First-principles data

## AlGaS3 [R3c]
RPBE results
CBM effective mass: 0.16 m₀

## ordered Ta1.5Nb0.5O5 [Pm], under 20 GPa pressure
PBE results
CBM effective mass: 0.52 m₀

## ScIn2YN4 [P3m1]
LDA (VWN) results
calculated smallest direct gap: 0.831 eV

## HgZnSTe [R3m]
PET-OMat-S (machine-learned potential) results
min. optical phonon freq. at Γ (imag. as negative): 22.19 1/cm

## K2NiO2 [I4/mmm]
PBEsol results
magnetization M: 0.40 μB per atom

## Zn2Bi [I41/amd]
LDA results
remark: doubtful: it includes the strain energy of another functional's geometry
ΔE_f: 0.21 eV per atom

## ordered WS0.25Se1.75 [Pm]
HSE06@PBE results
calculated band gap: 1.25 eV

## InGaAsSb [Pmm2], +1.2% uniaxial strain along [100]
LDA results
strain energy E_s: 0.955 meV per atom
uniaxial stress (tension positive): 0.902 GPa

## Ta3Mo2C5 [Immm]
PBE results
density of states within about 0.2 eV of the Fermi energy: 0.457 states/eV per atom
G_Hill: 194.3 GPa
Young's modulus (Voigt–Reuss–Hill average): 486.3 GPa

## ordered Mg0.5Cd0.5S [P3m1]
PBEsol results
remark: without LO-TO splitting
ω_max(Γ): 388 1/cm

## tantalum pentoxide [Pmmn]
PBE results
harmonic mean of the directional hole effective masses: 2.117 m₀

## manganese metagermanate ilmenite
HSE03 results
calculated smallest direct gap: 3.365 eV
highest spin magnetic moment among all atomic sites: 4.553 μB
lab value: ordered moment = 4.6 μB (for Mn, 4.2 K, time-of-flight neutron powder diffraction)

## CsH2PO4 [P21/m]
r²SCAN results
remark: doubtful: two programs disagree under PBEsol
min. optical phonon freq. at Γ (imag. as negative): -773.6 1/cm

## Mo3ReS6Se2 [P-6m2], uniaxial strain ∥ [1-100]: +0.5%
PBE+D3(BJ) results
mean strain normal to the load axis: -0.102 %

## Si3Ge2Sn [Imm2], -0.5% biaxial strain in the (001) plane
GFN1-xTB (tight binding) results
strain energy E_s: 0.398 meV per atom
mean in-plane stress (negative in compression): -0.535 GPa

## Sn5ZnO6 [Pmm2], uniaxial strain ∥ [010]: +1%
PBE+D3(BJ) results
remark: doubtful: the gap is so narrow that the bands may be inverted
CBM effective mass: 0.43 m₀

## Zn7SSe6 [Imm2]
Stillinger-Weber (force field) results
G_Hill: 29.37 GPa
Young's modulus (Voigt–Reuss–Hill average): 77.13 GPa
Poisson's ratio ν_H in the Hill approximation: 0.313
v_L (polycrystal): 4.598 km/s
transverse sound velocity v_t of the polycrystalline aggregate: 2.398 km/s
Debye characteristic temperature from elastic data: 283.5 K

## HfZr2SiO8 [C2/m], uniaxial strain ∥ [100]: -3%
HSE06@PBE results
calculated band gap: 4.46 eV

## Ag3In [P-3m1], (0001) biaxial strain, ε = +1.2%
PBEsol results
density of states within about 0.2 eV of the Fermi energy: 0.270 states/eV per atom
mean magnitude of the group velocity on the Fermi surface: 11.41 10⁵ m/s
strain energy E_s: 2.679 meV per atom
mean in-plane stress (negative in compression): 1.853 GPa

## ordered W0.75Mo0.25Se2 [Imm2], (001) biaxial strain, ε = -0.5%
r²SCAN+rVV10 results
remark: doubtful
CBM effective mass: 0.47 m₀

## tetragonal lead titanate, (110) biaxial strain, ε = +1%
PBEsol results
remark: doubtful
c lattice constant: 4.301 Å
lab value: unstrained PbTiO3 (tetragonal perovskite, P4mm): a = 3.902, c = 4.156 Å (single crystal, 298 K, neutron diffraction)

## Mo6PtAl [Pm-3]
r²SCAN results
remark: doubtful
density of states within about 0.2 eV of the Fermi energy: 0.561 states/eV per atom

## Sr2IrPdO6 [I4/m], fixed Sr2IrNiO6 cell
revTPSS results
density of states within about 0.2 eV of the Fermi energy: 0.451 states/eV per atom
spin polarisation near the Fermi level: -55.78 %
highest spin magnetic moment among all atomic sites: 0.986 μB

## PdNi2C2 [Cmcm]
PBE results
cell volume per atom: 10.6 Å^3/atom